Calculated properties

formula, symmetry, system, method, volume [Å³/atom], experiment
monoclinic VPtSSe3, Pm, -, r²SCAN+D3(BJ), 20.2, -
thortveitite-type scandium pyrosilicate, -, -0.5% uniaxial strain along [001], r²SCAN, 11.5, unstrained Sc2Si2O7 (C2/m): volume 11.47 Å³/atom (diffraction)
Cr2S3Se, P3m1, -, PET-MAD-S 1.6+D3(BJ) (machine-learned potential), 16.9, -
rhombohedral SrNiCuGa, R3m, -, PBEsol, 19.5, -
monoclinic ordered Nb2CSe0.5S0.5Te, Cm, -, vdW-DF2, 20.1, -
monoclinic MnCoP4, P2/m, -, r²SCAN, 12.9, -
Mg2SeS, P4/mmm, 3 + 3 superlattice, r²SCAN+D4, 18.8, -
CdZnSeTe, Pmm2, +1% biaxial strain in the (001) plane, PBEsol, 28.2, -